{"formula": "GeSi2N4", "sg": "P21/m", "xc": "DFT (LDA)", "lattice constant a [Å]": 7.711, "lattice constant b [Å]": 2.955, "lattice constant c [Å]": 7.749, "density [g/cm³]": 4.000, "mean distance to the nearest neighbour [Å]": 1.742, "β of the conventional cell [°]": 119.6}
{"formula": "AlN", "sg": "F-43m", "lab value": "AlN (F-43m): smallest direct gap 5.93 eV (film, spectroscopic ellipsometry)", "xc": "PBE0", "theoretical smallest direct gap [eV]": 6.244}
{"formula": "cubic PbZrO3", "sg": "Pm-3m", "lab value": "PbZrO3 (Pbam): volume 14.25 Å³/atom (300 K, diffraction)", "xc": "PBE+U", "volume [Å³/atom]": 14.7}
{"formula": "PtNiCu2Al4", "sg": "Pmmm", "case": "-2% (001) biaxial strain", "xc": "DFT-PBEsol", "volume [Å³/atom]": 12.9}
{"formula": "KPb2PBr2", "sg": "P-6m2", "case": "2 GPa", "xc": "PET-MAD-S 1.6 (machine-learned potential)", "volume [Å³/atom]": 29.4}
{"formula": "LuAlO3", "sg": "R3c", "case": "cell parameters taken from InAlO3", "lab value": "LuAlO3 (orthorhombic, Pnma): static permittivity 12 (film, accumulation capacitance)", "xc": "DFT-PBE", "static permittivity": 14.9}
{"formula": "HfMo5N6", "sg": "P-31m", "xc": "MACE-MPA-0 (machine-learned potential)", "lowest optical phonon at the zone centre (negative if imaginary) [cm⁻¹]": 81.82}
{"formula": "MnZnSe2", "sg": "C2/m", "xc": "DFT-PBEsol", "energy of formation [eV/atom]": -0.33}
{"formula": "tetragonal rutile VO2", "lab value": "volume 9.77 Å³/atom (diffraction)", "xc": "PET-OMat-S (machine-learned potential)", "remark": "doubtful: it relaxed to a cell whose proportions differ from the given one's by over 8%", "volume [Å³/atom]": 10.3}
{"formula": "B2 MgY", "sg": "Pm-3m", "xc": "WC", "density of states within about 0.2 eV of the Fermi level [states/eV per atom]": 1.249, "mean Fermi velocity [10⁵ m/s]": 2.794, "Drude plasma energy (mean over directions) [eV]": 3.676, "resistivity times mean free path, ρλ (mean over directions) [10⁻¹⁶ Ω m²]": 11.62}
{"formula": "In3AsSb2", "sg": "Imm2", "case": "+0.75% biaxial strain in the (001) plane", "xc": "PET-OMAD-S (machine-learned potential)", "lowest optical phonon at the zone centre (negative if imaginary) [cm⁻¹]": 40.46}
{"formula": "InSn", "sg": "Cmme", "case": "1.5 GPa", "xc": "DFT-PBE", "density of states within about 0.2 eV of the Fermi level [states/eV per atom]": 0.469, "mean Fermi velocity [10⁵ m/s]": 10.39}